Calculated properties

Compound  Symmetry  Case  Method  Result  measured
BaPtP  P-6m2  -  r²SCAN+rVV10  total magnetic moment per atom 0.00 μ_B/atom  -
LiCa3NbN4  P-1  gap: HSE06, wavelength: 800, thickness: 500  r²SCAN with independent particles and HSE06's gap  polarization-dependent absorption edge shift 0.16 eV; abs. coeff. (800 nm) 0.00 per μm; maximum theoretical power conversion efficiency (PCE) of a solar absorber layer 500 nm thick 2.0 %; ε∞ (IPA) 5.32; Abbe number 12.9  -
Hg2GeSe4  I-42m  -  r²SCAN+rVV10  V/N 27.8 Å³/atom  Hg2GeSe4 (I-4): volume = 25.87 Å³/atom (150 K, diffraction)
Li2(BH4)Br  Pna21  -  DFT (r2SCAN)  V/N 12.3 Å³/atom  -